Simulation summary

In experiments on Cr2F5 (C2/c), the volume is 12.87 Å³/atom (diffraction). Calculations on Cr<sub>2</sub>F<sub>5</sub> [C2/c, #15] (non-spin-polarized) with PBE yield a cell volume per atom of 12 Å³ per atom.
Experiment gives unstrained BaTiO3 (Amm2) a volume of 12.87 Å³/atom (diffraction). Calculations on BaTiO3 [Amm2] (+2.4% biaxial strain in the (100) plane) with rigid-ion Morse (force field) (remark: doubtful) yield a cell volume per atom of 13 Å³ per atom.
Calculations on ordered CsTlBr<sub>0.5</sub>Cl<sub>2.5</sub> [I4mm, #107] (-1.2% [100] uniaxial strain) with PET-OMAD-S (machine-learned potential) yield a cell volume per atom of 34 Å³ per atom.
Calculations on Na<sub>2</sub>Si<sub>2</sub>Se<sub>5</sub> [Cmcm, #63] with PBEsol yield a cell volume per atom of 26 Å³ per atom.
Calculations on BiSb [R3m, #160] (+3% [0001] uniaxial strain) with MACE-MPA-0 (machine-learned potential) (remark: doubtful: it relaxed to a cell whose proportions differ from the given one's by over 8%) yield a cell volume per atom of 35 Å³ per atom.
Calculations on Ga<sub>3</sub>ScAl<sub>2</sub>N<sub>6</sub> [P31m, #157] with PET-MAD-S 1.6 (machine-learned potential) yield a cell volume per atom of 11 Å³ per atom.
Measurements on Tl3AsSe3 (R3m) at ambient pressure find a volume of 28.50 Å³/atom (diffraction). With r2SCAN, we obtain for Tl<sub>3</sub>AsSe<sub>3</sub> [R3m, #160] (at a pressure of 1 GPa) a cell volume per atom of 29 Å³ per atom.
Calculations on ordered In<sub>0.5</sub>Ga<sub>0.25</sub>Al<sub>0.25</sub>P [Cm, #8] (-1% isotropic strain within the (001) plane) with CHGNet 0.3.0 (machine-learned potential) yield a cell volume per atom of 23 Å³ per atom.